{"compound": "(100)-oriented Cs3H2F surface", "space_group": "I4/mmm, #139", "system": "film 6.5 angstroms in thickness", "method": "DFT (r2SCAN)", "surface energy per unit area [J/m²]": 0.26}
{"compound": "GeSi2C3", "space_group": "Cm", "method": "DFT-LDA", "theoretical maximum gap around the Fermi energy [eV]": 0.401, "theoretical occupied-unoccupied gap [eV]": 0.401}
{"compound": "WMo2Al", "space_group": "Fm-3m, #225", "system": "Hg substitutional on Al (Hg_Al), 25% Hg-doped", "method": "DFT (r2SCAN)", "density of states N(E) averaged over approximately EF ± 0.4 eV [states/eV per atom]": 0.741}
{"compound": "ζ-Cu10Sn3", "space_group": "P63/m, #176", "system": "Au substitutional on Cu (Au_Cu) (site 2 of 4), 1/20 substitution", "method": "DFT (r2SCAN)", "a-axis lattice constant [Å]": 7.324, "lattice parameter c [Å]": 7.916, "⟨dNN⟩ (dopant site, 11-fold coordination) [Å]": 2.717, "change in cell volume per atom [%]": 2.064}
{"compound": "Rh3CoAl4", "space_group": "P4/mmm, #123", "method": "SCAN", "reflectance R at λ = 589 nm [%]": 48.37, "optical constant n at 589 nm": 2.806, "k (589 nm)": 2.693, "optical constant n at 193 nm": 2.557, "k (193 nm)": 1.540}
{"compound": "CaRhZn", "space_group": "Pnma", "system": "(010) surface, 6.6 Å film", "method": "DFT (r2SCAN)", "average nearest-neighbor distance [Å]": 2.623, "separation of the film's two opposite outermost atomic planes [Å]": 4.881, "min. internuclear distance [Å]": 2.417}
{"compound": "BeCdSnSiP4", "space_group": "I-4, #82", "method": "PET-OMat-S+D3(BJ) (machine-learned potential)", "elastic stiffness c44 [GPa]": 54.85, "maximum phonon frequency at Γ (simulation cell) [cm-1]": 527.6, "enthalpy of mixing ΔH_mix from the I-4 end members BeCdSn2P4 and BeCdSi2P4 [meV atom⁻¹]": 29.18, "Hill-averaged Poisson ratio": 0.276, "longitudinal wave velocity of the polycrystalline aggregate [km s⁻¹]": 5.764, "vt (polycrystal) [km s⁻¹]": 3.205}
{"compound": "Cd4SnS4Se", "space_group": "R3m", "system": "(11-20) surface, 5.8 Å film", "method": "hybrid DFT (HSE06)", "remark": "doubtful: the cell's symmetry or starting geometry may have kept it from a lower structure", "theoretical minimum direct energy gap [eV]": 0.319}
{"compound": "(11-20)-oriented CsRbCd2P2 surface", "space_group": "P-3m1, #164", "system": "film 4.4 angstroms in thickness", "method": "DFT (r2SCAN)", "electron affinity χ [eV]": 0.94}
{"compound": "(10-10)-oriented La3FeGa3Ge2 surface", "space_group": "P-62m, #189", "system": "film 18.5 angstroms in thickness", "method": "hybrid DFT (HSE06)", "remark": "doubtful: it includes the strain energy of another functional's geometry", "surface energy per unit area [J/m²]": 0.89}
{"compound": "ZrFe4Au", "space_group": "F-43m, #216", "system": "Mn substitutional on Fe (Mn_Fe), 1/16 substitution", "method": "hybrid DFT (HSE06)", "energy of substitution [eV]": 0.43}
{"compound": "γ-TiAl", "space_group": "P4/mmm", "method": "BLYP", "density of states N(E) averaged over approximately EF ± 0.4 eV [states/eV per atom]": 0.897}
{"compound": "WAl12", "space_group": "Im-3, #204", "system": "Sr substitutional on W (Sr_W), 1/4 substitution", "method": "DFT (PBEsol)", "density of states N(E) averaged over approximately EF ± 0.4 eV [states/eV per atom]": 0.377}
{"compound": "Ba10As3P3", "space_group": "Amm2", "method": "PET-MAD-S 1.6 (machine-learned potential)", "remark": "doubtful: the cell and its end members may not have kept one structure", "enthalpy of mixing ΔH_mix from the P63/mcm end members Ba5As3 and Ba5P3 [meV atom⁻¹]": 2.608}
{"compound": "Au4Ag3Bi", "space_group": "Pmma, #51", "system": "neutral Au antisite on the Ag site (Au_Ag) (site 1 of 3), 32 atoms per supercell, pure elements as reference", "method": "hybrid DFT (HSE06)", "remark": "doubtful: it includes the strain energy of another functional's geometry", "formation enthalpy [eV]": 0.08}
{"compound": "hexagonal zinc indium sulfide", "space_group": "P63mc, #186", "system": "2D slab, 1 monolayer", "method": "rev-vdW-DF2", "remark": "doubtful", "E_vac − EF [eV]": 6.68}
{"compound": "Zr3NbC4", "space_group": "Cmmm, #65", "system": "B substitutional on C (B_C) (next to 2 Nb and 4 Zr), 4.17% B-doped", "method": "hybrid DFT (HSE06)", "density of states N(E) averaged over approximately EF ± 0.4 eV [states/eV per atom]": 0.168}
{"compound": "(101)-oriented Ca3Ag2 surface", "space_group": "P4/mbm, #127", "system": "film 11.4 angstroms in thickness", "method": "DFT (PBEsol)", "surface energy per unit area [J/m²]": 0.77}
{"compound": "Sn2Si6C7Ge", "space_group": "R3m, #160", "system": "neutral vacancy on the Sn sublattice (V_Sn) (site 1 of 2), calculated in a cell of 48 atoms", "method": "GFN1-xTB (tight binding)", "density of states N(E) averaged over approximately EF ± 0.4 eV [states/eV per atom]": 0.204}
{"compound": "Na3InP2", "space_group": "P21/c, #14", "system": "Ge substitutional on In (Ge_In) (site 1 of 2), 1/8 substitution", "method": "hybrid DFT (HSE06)", "theoretical maximum gap around the Fermi energy [eV]": 1.166, "theoretical occupied-unoccupied gap [eV]": 0.000, "measured": "undoped Na3InP2 (P21/c): band gap = 1.37 eV (powder, UV-Vis reflectance)"}
{"compound": "YSc2InN4", "space_group": "Imma, #74", "method": "DFT (r2SCAN)", "effective mass of electrons [mₑ]": 0.33}
{"compound": "PbO2 (lead dioxide)", "space_group": "Pnnm, #58", "system": "(010) surface, film 12.5 angstroms in thickness", "method": "DFT (r2SCAN)", "surface energy per unit area [J/m²]": 0.95}
{"compound": "indium antimonide-IV", "space_group": "Cmcm, #63", "system": "Si substitutional on In (Si_In) (site 1 of 2), 1/12 substitution", "method": "OFR2", "density of states N(E) averaged over approximately EF ± 0.4 eV [states/eV per atom]": 0.419}
{"compound": "TiAl3-type Pd3In", "system": "Ti substitutional on In (Ti_In), 1/8 substitution", "method": "DFT (PBEsol)", "density of states N(E) averaged over approximately EF ± 0.4 eV [states/eV per atom]": 0.547}
{"compound": "TiIrAl2", "system": "(100) slab, approximately 8 Å thick, with Pt on the outermost Al sites", "method": "DFT (r2SCAN)", "theoretical VBM–CBM gap [eV]": 0.00}
{"compound": "LuBiO3", "space_group": "Pnma, #62", "system": "Ti substitutional on Bi (Ti_Bi), 25% Ti-doped", "method": "hybrid DFT (HSE06)", "theoretical maximum gap around the Fermi energy [eV]": 1.507, "theoretical occupied-unoccupied gap [eV]": 1.264, "net magnetic moment of the simulation cell (spin only) [Bohr magnetons]": 1, "largest local magnetic moment (spin contribution) [Bohr magnetons]": 0.145}
{"compound": "(010)-oriented In2B2As3Sb surface", "space_group": "Cm, #8", "system": "film 5.6 angstroms in thickness", "method": "hybrid DFT (HSE06)", "remark": "doubtful", "electron affinity χ [eV]": 4.76}
{"compound": "BiSbSi2O7", "space_group": "C2", "method": "vdW-DF-C09", "remark": "doubtful: it relaxed to a cell whose proportions differ from the given one's by over 8%", "cell volume per atom [A^3/atom]": 13.4}
{"compound": "(11-20)-oriented SrAu6Ge surface", "space_group": "R-3m, #166", "system": "film 10.3 angstroms in thickness", "method": "DFT (PBEsol)", "density of states N(E) averaged over approximately EF ± 0.2 eV [states/eV per atom]": 0.309}
{"compound": "CsZn2BO3Cl2", "space_group": "R32, #155", "system": "F substitutional on O (F_O), 1/12 substitution", "method": "DFT (r2SCAN)", "a-axis lattice constant [Å]": 5.037, "lattice parameter c [Å]": 29.06, "d_avg (doped site to nearest atom) [Å]": 1.429, "change in cell volume per atom [%]": 2.039}
{"compound": "IrCu3", "space_group": "P4/nmm", "system": "(100) surface, 5.4 Å film", "method": "DFT (r2SCAN)", "average nearest-neighbor distance [Å]": 2.475, "separation of the film's two opposite outermost atomic planes [Å]": 4.579, "min. internuclear distance [Å]": 2.358}
{"compound": "CaYNi2As2", "space_group": "P63/mmc, #194", "system": "Zn substitutional on Ni (Zn_Ni), 1/12 substitution", "method": "hybrid DFT (HSE06)", "density of states N(E) averaged over approximately EF ± 0.4 eV [states/eV per atom]": 0.242}